Simulation summary

Calculations on SmKSe2 [R-3m] with HSE06 (remark: 4f levels left out) yield a calculated energy gap of 2.6 eV.

Calculations on SrHgSi [Imma] with r2SCAN yield a ΔH_f of -0.5 eV/atom.

With r²SCAN, from the Fermi surface, we obtain for CaLiGe2 [Pnma] an average unscreened plasma frequency of 2.78 eV.

Calculations on NaMg3N [P63/mmc] with r²SCAN+rVV10 yield a calculated energy gap of 0.0 eV.

Calculations on CuCo2S4 [Fd-3m] with r²SCAN with the coupling to phonons yield a γ (r2SCAN) of 15.98 mJ/(mol K²).

Calculations on TaBiPbBaO6 [R3] with r2SCAN yield a cell volume per atom of 16 Å³/atom.

With r²SCAN+rVV10, we obtain for GeICl [P3m1] a calculated density of 4.32 g/cc, a decomposition energy ΔE_d (compound minus competing phases) of 55 meV/atom and a cohesive energy (E_coh) of 2.86 eV/atom.

With anisotropic Eliashberg theory in PBEsol, we obtain for Au5Sr [P6/mmm] an anisotropic Eliashberg T_c of 0.0 K.

With r2SCAN, we obtain for NaBaTl7 [P-6m2] a ΔH_f of -0.2 eV/atom.

Calculations on SnAl2Sr2Si [Pmm2] with r2SCAN yield a magnetization M of 0.0 μB/atom.

Calculations on K2Mo2O7 [P-1] with r²SCAN with independent particles and HSE06's gap, at long wavelengths yield a static birefringence Δn (IPA) of 0.114 and a n(0) (IPA) of 1.92.

With HSE06, we obtain for AsSeI [Pnma] a calculated energy gap of 1.6 eV.

Calculations on ReNb3 [P4/mmm] with r2SCAN yield an electrical resistivity of a square nanowire 8 nm wide at room temperature (r2SCAN) of 15.5 μΩ·cm.

Calculations on GaInS2 [P63mc] with HSE06 yield a calculated minimum direct band gap of 2.06 eV.

With r²SCAN+D4, we obtain for LaYO2I2 [P4mm] a calculated density of 5.60 g/cc and a decomposition energy ΔE_d (compound minus competing phases) of 21 meV/atom.

Calculations on ZnK4As2 [R-3m] with r²SCAN+rVV10 yield a cell volume per atom of 36 Å³/atom. Experimentally, it has a volume of 36.67 Å³/atom (293 K, diffraction).